DFT results

compound  space group  case  functional  atomic volume [Å³/atom]  measured
zinc orthosilicate-II  -  -  r²SCAN  11.3  Zn2SiO4 (R-3): volume = 12.42 Å³/atom (diffraction)
GaF3  R-3c  -  optB86b-vdW  11.6  volume = 11.77 Å³/atom (293 K, diffraction)
KBaBi$_6$  Fm-3m, No. 225  -  r²SCAN  33.2  -
MnFeSi$_2$As$_2$  C2/m, No. 12  -  r²SCAN  16.4  -
NaAl$_7$O$_2$N$_6$  P2/m, No. 10  -  r²SCAN  11.0  -
GdLu$_7$Mo$_{12}$O$_{48}$  P1, No. 1  -  r²SCAN  13.0  -
H3P5O9  P-1  no spin  r²SCAN  16.3  -
CrC16S7F48  Cm  -  r2SCAN+rVV10  13.1  -
Zr$_3$Al  Pm-3n, No. 223  -  r²SCAN  21.3  Zr3Al (Pm-3m): volume = 21.18 Å³/atom (diffraction)
Hf6C5O  C2/m  -  r²SCAN  12.4  -
InGa$_2$Sb$_3$  Cmc2$_1$, No. 36  -  r2SCANh  30.5  -
BeMoO4  I-4  -  r²SCAN  19.0  -
Hf$_2$O$_2$N  Immm, No. 71  -  r2SCAN+D4  13.0  -
Mn$_2$InN  I4/mmm, No. 139  -  r²SCAN  14.5  -
Sr$_2$SnSiN$_4$  I-4, No. 82  -  r²SCAN  15.0  -
ScZr5N4  C2/m  -  r²SCAN  14.5  -